LaTlS2 (space group R-3m) by r2SCAN → calculated electronic band gap 2.36 eV
Hf2TaVC4 (space group Cmmm), on the lattice of Hf2TaNbC4 by HSE12s+SOC → calculated electronic band gap 0.00 eV
Ir4Pt (space group I4/m) by r2SCAN+SOC → calculated electronic band gap 0.00 eV
Nb6IrPt (space group Pm-3) by LAK → calculated electronic band gap 0.00 eV
lithium peroxide (space group C2/m, #12) by HSE06 → calculated electronic band gap 4.93 eV; vs observed: LiO (P63/mmc): optical gap 3.0 eV (powder, 295 K, UV/Vis diffuse reflectance)
Cd4SSeTe2 (space group R3m) by DSH+SOC → calculated electronic band gap 0.90 eV
β-silicon carbide, sheared by +2.25% between the [110] and [001] axes by HSE06 → calculated electronic band gap 2.24 eV; vs observed: unstrained SiC (3C, F-43m): band gap 2.39 eV (298 K)
ordered Ga0.25Al0.75N (space group Cm, #8), under biaxial strain of -1.5% in the (001) plane by ωB97X → calculated electronic band gap 10.28 eV; vs observed: Ga0.25Al0.75N (alloy, P63mc): band gap 5.2 eV (film, doped, 295 K, photoluminescence)